Computed values

Q: What does PBEsol give for monoclinic HfSnSi2O8 (space group Pm) (+3% biaxial strain in the (001) plane, other dimensions held)?
A: The hole mass (harmonic mean over directions) is 1.757 m_e and the mean in-plane stress, positive in tension is 14.30 GPa.

Q: What does rev-vdW-DF2 give for rhombohedral ordered Ge0.2Si0.8C (space group R3m)?
A: The mean electron mass is 0.32 m_e.

Q: What does PET-OMat-S (machine-learned potential) give for rhombohedral Au5Bi (space group R32)?
A: The bulk modulus is 111 GPa.

Q: What does rev-vdW-DF2 give for tetragonal MgSn5O6 (space group P4mm) (+1.5% biaxial strain in the (001) plane)?
A: The volume is 18.2 Å³/atom.

Task: estimate the HSE06 result for orthorhombic ordered Hf0.25Zr0.75O2 (space group Immm) (on the lattice of HfTi3O8).
Answer: calculated band gap 5.56 eV

Q: What does PBE+U give for CsRbMn2O3 (space group Pnma)?
A: The largest spin moment on one atom is 4.420 μB.

Task: estimate the LDA result for rhombohedral Mg2SnSiO6 (space group R3) (+3% uniaxial strain along [0001], other dimensions held).
Answer: hole mass (harmonic mean over directions) 2.148 m_e

Q: What does PBEsol give for rhombohedral Zr3Nb3SnSb (space group R3)?
A: The energy of formation is -0.31 eV/atom.

Task: estimate the MACE-MPA-0 (machine-learned potential) result for trigonal HfMoN2 (space group P-3m1) (-3% biaxial strain in the (10-10) plane).
Answer: energy relative to the unstrained cell 30.05 meV/atom and mean in-plane stress, positive in tension -14.16 GPa

Task: estimate the vdW-DF-cx result for zinc-blende magnesium selenide (space group F-43m).
Answer: transverse speed of sound in a polycrystal 2.202 km/s and elastic Debye temperature 245.4 K

Task: estimate the PBE+D3(BJ) result for tetradymite-type Sb2SeTe2 (+3.6% uniaxial strain along [0001], other dimensions held).
Answer: mean distance to the nearest neighbour 2.995 Å, shortest distance from Se to its first shell of neighbours 3.009 Å and longest distance from Se to its first shell of neighbours 3.009 Å

Q: What does PBE+U give for orthorhombic Li2MnGaF7 (space group Imma)?
A: The volume is 12.8 Å³/atom.

Task: estimate the PBEsol result for rhombohedral Li3AgCl4 (space group R-3m).
Answer: energy of formation -1.50 eV/atom

Q: What does PBE give for monoclinic GST (space group Cm) (+2% uniaxial strain along [001])?
A: The lattice constant a is 13.82 Å, the lattice constant b is 6.116 Å, the lattice constant c is 9.842 Å, the density is 5.811 g/cm³, the mean distance to the nearest neighbour is 2.852 Å and the shortest distance from Ge to its first shell of neighbours is 2.736 Å.
Experiment gives unstrained Ge2Sb2Te5 (phase not stated) a density of 6.15 g/cm³ (approximate).

Task: estimate the PBE+D3(BJ) result for trigonal MoSSe (space group P3m1) (+1.5% biaxial strain in the (0001) plane).
Answer: energy relative to the unstrained cell 5.831 meV/atom and mean in-plane stress, positive in tension 3.533 GPa

Task: estimate the LDA result for sphalerite (zinc sulphide) (+2% biaxial strain in the (001) plane, other dimensions held).
Answer: lowest optical phonon at the zone centre (negative if imaginary) 271.9 cm⁻¹, mean electronic relative permittivity 6.153 and long-wavelength refractive index (mean over directions) 2.481
Measurements on unstrained ZnS (F-43m) find an electronic permittivity of 5.13. Measurements on unstrained ZnS (zincblende, F-43m) find a refractive index of 2.26 (at 3000 nm).

Task: estimate the r²SCAN result for Y2TaAsO8 (space group Cm) (-3% biaxial strain in the (100) plane, other dimensions held) (remark: doubtful).
Answer: hole mass (harmonic mean over directions) 4.345 m_e

Task: estimate the PBEsol result for trigonal InGa2As2Sb (space group P3m1) (+1.5% biaxial strain in the (0001) plane).
Answer: energy relative to the unstrained cell 4.115 meV/atom and mean in-plane stress, positive in tension 1.739 GPa

Task: estimate the PBE result for tetragonal LuSi2TaO8 (space group I-4m2).
Answer: mean electron mass 1.83 m_e

Task: estimate the PBE result for monoclinic HfZr2CN2 (space group C2) (+2.4% uniaxial strain along [010]).
Answer: density of states within about 0.4 eV of the Fermi level 0.276 states/eV per atom, energy relative to the unstrained cell 8.007 meV/atom and uniaxial stress, positive in tension 8.678 GPa

Task: estimate the PET-OMAD-S (machine-learned potential) result for orthorhombic GaAlNP (space group Pmm2) (+0.75% uniaxial strain along [100]).
Answer: energy relative to the unstrained cell 0.600 meV/atom and uniaxial stress, positive in tension 1.720 GPa

Q: What does SevenNet-0 (machine-learned potential) give for cubic CLLB (space group Fm-3m) (on the lattice of Cs2LiLaCl6) (remark: without LO-TO splitting)?
A: The top optical phonon is 279 cm-1.

Task: estimate the PBE+U result for orthorhombic Ba4La2Co6O13 (space group Fmmm).
Answer: net moment 0.00 μB/atom

Task: estimate the PBE result for GaB2As3 (space group Imm2) (+1% biaxial strain in the (001) plane).
Answer: volume 17.0 Å³/atom

Task: estimate the r²SCAN result for orthorhombic NbVO4 (space group Cmmm) (+2.25% uniaxial strain along [001]).
Answer: net moment 0.33 μB/atom

Task: estimate the PET-MAD-S 1.6 (machine-learned potential) result for KCdSb (space group P4/nmm) (remark: without LO-TO splitting).
Answer: top optical phonon 143 cm-1

Q: What does LDA give for a 2D sheet of Zr2HfSnTe8 (-0.8% biaxial strain in its plane) (remark: doubtful)?
A: The density of states within about 0.2 eV of the Fermi level is 0.324 states/eV per atom.

Q: What does HSE06@PBE give for monoclinic Ga3AlAs3Sb (space group Cm) (+3.6% shear strain between [010] and [100])?
A: The calculated band gap is 1.03 eV.

Task: estimate the WC result for LaZn2InAs (space group P4/nmm).
Answer: volume 21.5 Å³/atom

Q: What does r²SCAN give for tetragonal Mn3Fe3GaGe (space group P4mm) (+2.25% biaxial strain in the (001) plane)?
A: The calculated band gap is 0.00 eV.

Q: What does rigid-ion Morse (force field) give for BaSrTi2O6 (space group Fm-3m) (-1.5% uniaxial strain along [111])?
A: The volume is 12.3 Å³/atom.

Q: What does PBEsol give for trigonal TlAlPAs (space group P3m1)?
A: The energy of formation is -0.13 eV/atom.